Simulation summary

Calculations on MgN₄NiTh₂ (space group Pmm2) (under +1.5% shear between [001] and [100]) with PET-MAD-S 1.6 (machine-learned potential) (remark: without LO-TO splitting) yield a top zone-centre optical mode of 602 1/cm.
Calculations on ordered LaPtSb₀.₅P₀.₅ (space group P3m1) with PET-OMat-S (machine-learned potential) (remark: without LO-TO splitting) yield a top zone-centre optical mode of 203 1/cm.
With MACE-MPA-0 (machine-learned potential), we obtain for GeS₂ (space group I4̄2d) (+1.2% [110] uniaxial strain) (remark: without LO-TO splitting) a top zone-centre optical mode of 351 1/cm.
With SevenNet-0 (machine-learned potential), we obtain for BaGe2O5 (space group C2/c) (remark: without LO-TO splitting) a top zone-centre optical mode of 760 1/cm.
Calculations on CdThF6 (space group Fm-3m) (on the lattice of CaThF6) with PET-MAD-S 1.6 (machine-learned potential) (remark: without LO-TO splitting) yield a top zone-centre optical mode of 597 1/cm.
Calculations on AcCuOTe (space group P4/nmm) with r2SCAN+D3(BJ)-ATM (remark: without LO-TO splitting) yield a top zone-centre optical mode of 406 1/cm.
With r²SCAN, we obtain for Zr2O (space group P-3m1) (remark: without LO-TO splitting) a top zone-centre optical mode of 407 1/cm.
With r²SCAN, we obtain for Cd₄HgTe₆Zn (space group P3m1) (remark: without LO-TO splitting) a top zone-centre optical mode of 180 1/cm.
With PET-OMAD-S (machine-learned potential), we obtain for SnGe5Se5Te (space group P3m1) (at 1 GPa) (remark: without LO-TO splitting) a top zone-centre optical mode of 194 1/cm.
Calculations on AlZn₂ (space group Cmmm) (at the lattice parameters of Ag₂Al) with PET-MAD-S 1.6 (machine-learned potential) (remark: without LO-TO splitting) yield a top zone-centre optical mode of 217 1/cm.
With PBEsol, we obtain for wolframite-type MoNiO₄ (biaxial ε_∥ = +2%, (010) plane) (remark: not the ground state; without LO-TO splitting) a top zone-centre optical mode of 768 1/cm. In the lab, unstrained MoNiO4 (P2/c) shows a highest zone-centre phonon of 852 cm⁻¹ (polycrystal, 295 K, Raman spectroscopy).
Calculations on FeGa₂Te₄ (space group P4̄2m) (-1.2% [001] uniaxial strain) with r²SCAN (remark: not the ground state; without LO-TO splitting) yield a top zone-centre optical mode of 227 1/cm.
With HSE06, we obtain for CsCl-type RuSi (space group Pm-3m) (-1.2% uniaxial strain along [111]) (remark: without LO-TO splitting) a top zone-centre optical mode of 261 1/cm.
With PET-OMat-S (machine-learned potential), we obtain for CdPb₂SSe₂ (space group P3̄m1) (remark: without LO-TO splitting) a top zone-centre optical mode of 199 1/cm.
With PBEsol, we obtain for NbPt₂ (space group Cmcm) (remark: without LO-TO splitting) a top zone-centre optical mode of 208 1/cm.
With MACE-MPA-0+D3(BJ) (machine-learned potential), we obtain for Li₃SSe₃Ta (space group R3m) (remark: without LO-TO splitting) a top zone-centre optical mode of 431 1/cm.